Computed values

Task: estimate the OFR2 result for ZnCr2Se4 in Fd-3m.
Answer: net magnetic moment μ 0.86 μB/atom
As measured, it has a saturation moment per atom of 0.8571 μB (spinel, 2 K, magnetisation).

Task: estimate the PBE result for CuFeSe2 (copper iron selenide) in P-42m, No. 111 (remark: in its own antiferromagnetic order).
Answer: net magnetic moment μ 0.00 μB/atom

Q: What does PBEsol give for K2Mn(SO4)2·2H2O in P-1, No. 2 (remark: in its own antiferromagnetic order)?
A: The net magnetic moment μ is 0.00 μB/atom.

Q: What does RPBE give for Gd(NO3)(OH)2 in P2_1, No. 4 (remark: it relaxed far from the starting structure; in its own antiferromagnetic order)?
A: The net magnetic moment μ is 0.00 μB/atom.

Task: estimate the PBE result for Ca3Cr2Si3O12 in Ia-3d, No. 230 (remark: in its own antiferromagnetic order).
Answer: net magnetic moment μ 0.00 μB/atom

Q: What does r²SCANh give for BaDy2CuO5 in Pnma, No. 62 (remark: in its own antiferromagnetic order; 4f moments left out)?
A: The net magnetic moment μ is 0.00 μB/atom.

Task: estimate the r²SCAN+rVV10 result for C15 TaCo2.
Answer: net magnetic moment μ 1.03 μB/atom

Task: estimate the LDA result for hexagonal MnPtGa in P63/mmc.
Answer: net magnetic moment μ 1.06 μB/atom
In experiments on MnPtGa (P63/mmc), the saturation moment per atom is 1.1 μB (single crystal, 2 K, SQUID-VSM magnetometry).

Task: estimate the HSE06 result for cubic trivanadium silicide.
Answer: net magnetic moment μ 0.12 μB/atom

Task: estimate the BEEF-vdW result for HfAu2 in I4/mmm, No. 139.
Answer: net magnetic moment μ 0.00 μB/atom

Task: estimate the PBE0 result for calcite-type vanadium borate.
Answer: net magnetic moment μ 0.40 μB/atom
Measurements on it find a saturation moment per atom of 0.362 μB (single crystal, static magnetisation).

Task: estimate the HSE06 result for cobalt chromite spinel.
Answer: net magnetic moment μ 0.43 μB/atom
When it is measured, the saturation moment per atom is 0.0257 μB (spinel).

Task: estimate the vdW-DF3-opt2 result for Ni2TiSn in Fm-3m, No. 225.
Answer: net magnetic moment μ 0.00 μB/atom

Task: estimate the RPBE result for B2 ScIr in Pm-3m.
Answer: net magnetic moment μ 0.00 μB/atom

Q: What does revTPSS give for pyrite-type manganese ditelluride in Pa-3, No. 205 (remark: in its own antiferromagnetic order)?
A: The net magnetic moment μ is 0.00 μB/atom.

Q: What does PBEsol give for Ni2Mo3O8 in P6_3mc, No. 186?
A: The net magnetic moment μ is 0.00 μB/atom.

Task: estimate the MS2 result for Ru2VSi in Fm-3m (remark: in its own antiferromagnetic order).
Answer: net magnetic moment μ 0.00 μB/atom

Q: What does BEEF-vdW give for pyrochlore ytterbium titanate?
A: The net magnetic moment μ is 0.18 μB/atom.

Q: What does BLYP give for Cs2CuCl4 (cesium tetrachlorocuprate) in Pnma, No. 62 (remark: in its own antiferromagnetic order)?
A: The net magnetic moment μ is 0.00 μB/atom.
Measurements on Cs2CuCl4 (tetragonal layered, I4/mmm) find a saturation moment per atom of 0.1557 μB (in the basal plane, 2 K, SQUID magnetization).

Task: estimate the PBE result for LuFe2O4 in R-3m (remark: in its own antiferromagnetic order).
Answer: net magnetic moment μ 0.00 μB/atom
Measurements on LuFe2O4 (R-3m) find a net moment of 0.414 μB/atom (a saturated moment, from the magnetisation).

Task: estimate the AM05 result for Ce3Al in P6_3/mmc, No. 194.
Answer: net magnetic moment μ 0.00 μB/atom

Q: What does r²SCAN+rVV10 give for Pt (platinum) in Fm-3m, No. 225?
A: The net magnetic moment μ is 0.00 μB/atom.

Task: estimate the rev-vdW-DF2 result for ScCo2 in Fd-3m.
Answer: net magnetic moment μ 0.54 μB/atom

Task: estimate the r²SCAN+U result for mullite-type Bi2Fe4O9 (remark: in its own antiferromagnetic order).
Answer: net magnetic moment μ 0.00 μB/atom

Task: estimate the revPBE result for red bronze KMo3O9 in C2/m.
Answer: net magnetic moment μ 0.00 μB/atom

Task: estimate the B3LYP result for Fe2Ge3 in P-4c2.
Answer: net magnetic moment μ 0.00 μB/atom

Q: What does PBE give for palladosilicide (palladium silicide)?
A: The net magnetic moment μ is 0.00 μB/atom.

Q: What does HSEsol give for EuZnGeS4 in Fddd, No. 70?
A: The net magnetic moment μ is 0.50 μB/atom.

Q: What does r²SCAN+D3 give for spinel MnCr2S4 in Fd-3m (remark: D3 may have made this false)?
A: The net magnetic moment μ is 0.86 μB/atom.
Experimentally, MnCr2S4 (Fd-3m) has a saturation moment per atom of 0.171 μB (spinel, 1.5 K, extrapolated to zero field, magnetization).

Task: estimate the rVV10 result for Na7Co2O6 in C2/c, No. 15 (remark: in its own antiferromagnetic order).
Answer: net magnetic moment μ 0.00 μB/atom

Task: estimate the revPBE+D3 result for Fe7C3 in Pnma.
Answer: net magnetic moment μ 1.17 μB/atom

Task: estimate the r²SCAN+D3 result for Mn3B4 in Immm, No. 71.
Answer: net magnetic moment μ 0.99 μB/atom